First-principles data

Task: estimate the DFT-PBEsol result for a sheet of MoSeTe.
Answer: calculated band-gap energy 1.3 eV

Task: estimate the DFT-r2SCAN result for NbInBa4O8 (C2/m) ((100)-plane biaxial strain: +1%).
Answer: average volume per atom 17 Å³ per atom

In the lab, HfB2 (P6/mmm) shows a Poisson's ratio of 0.12 (AlB2 type) and a Debye temperature of 550 K.
Task: estimate the DFT-PBE result for AlB2-type hafnium diboride (P6/mmm).
Answer: elastic tensor component C33 448.3 GPa, elastic tensor component C44 260.2 GPa, Poisson's ratio from the Hill-averaged bulk and shear moduli 0.132, longitudinal acoustic velocity (polycrystalline average) 7.180 km/s, polycrystalline shear wave velocity 4.673 km/s and Debye temperature derived from elastic moduli 709.1 K

Task: estimate the DFT-PBEsol result for SnEuN2 (P3m1) ((0001)-plane biaxial strain: +0.8%).
Answer: net spin moment 1.6 μB per atom

Task: estimate the HSE06@PBE result for ZnCdS2 (P3m1) (at 6 GPa).
Answer: calculated band-gap energy 2.6 eV

Task: estimate the HSE06@PBE result for SnZrHf2O8 (Cmmm) (at 6 GPa).
Answer: calculated smallest valence-to-conduction band gap at the same k-point 4.713 eV

Task: estimate the HSE06@PBE result for Al6As5Sb (P3m1) (under biaxial strain of +1% in the (0001) plane, other dimensions fixed).
Answer: calculated band-gap energy 1.3 eV

Task: estimate the DFT-PBEsol result for double perovskite Cs2AgInBr6 (Fm-3m).
Answer: shear modulus (VRH average) 10.95 GPa, E_VRH 29.15 GPa, elastic tensor component C11 46.07 GPa, elastic tensor component C12 20.16 GPa, elastic tensor component C44 9.78 GPa and Poisson's ratio from the Hill-averaged bulk and shear moduli 0.331

Experimentally, K3As (P63/mmc) has a volume of 36.99 Å³/atom (diffraction).
Q: What does optB88-vdW give for potassium arsenide (Fm-3m)?
A: The average volume per atom is 32 Å³ per atom.

Q: What does DFT-r2SCAN give for Ti2BiKO6 (Pmm2) (remark: doubtful)?
A: The hole effective mass (harmonic mean over directions) is 1.528 m0.

Task: estimate the DFT-PBEsol result for fluorite-type cobalt disilicide (Fm-3m) ((001)-plane biaxial strain: +1%).
Answer: electronic density of states near the Fermi level (within about 0.2 eV) 0.344 states/eV per atom, ⟨vF⟩ 7.435 10⁵ m/s, energy difference ΔE with respect to the unstrained lattice 1.835 meV per atom and mean biaxial stress (tension positive) 2.336 GPa

Task: estimate the RPBE result for HfSiC2 (R3m) (remark: doubtful).
Answer: hole effective mass (harmonic mean over directions) 1.178 m0

When In2O3 (R-3c) is measured, the volume is 12.61 Å³/atom (diffraction).
Q: What does DFT-PBE give for Rh2O3(II)-type indium oxide?
A: The average volume per atom is 13 Å³ per atom.

Task: estimate the DFT-r2SCAN result for MoWN2 (P63/mmc) (uniaxial [0001] strain of +1.5%, laterally clamped).
Answer: calculated band-gap energy 0.0 eV

Q: What does MACE-MPA-0 (machine-learned potential) give for Hf3ZrO8 (P1)?
A: The lowest zone-center optical phonon frequency (negative if imaginary) is 109.8 cm-1.

Task: estimate the DFT-PBE result for NbMoO5 (Amm2) (at 2 GPa).
Answer: electronic density of states near the Fermi level (within about 0.2 eV) 0.258 states/eV per atom, degree of spin polarisation around EF 8.85 % and maximum site-projected spin moment 0.307 μ_B